DFT results

As measured, CaC2 (I4/mmm) has a density of 2.22 g/cm³ (C11 tetragonal) and a = 3.89, c = 6.38 Å. At the DFT-PBEsol level, CaC2 (I4/mmm) shows a ρ of 2.301 g/cm^3, a mean nearest-neighbour (NN) spacing of 1.686 Å, a unit-cell edge length a of 3.820 Å, a c lattice constant of 6.338 Å and a mean distance between the calcium site and the 10 closest atoms of 2.727 Å.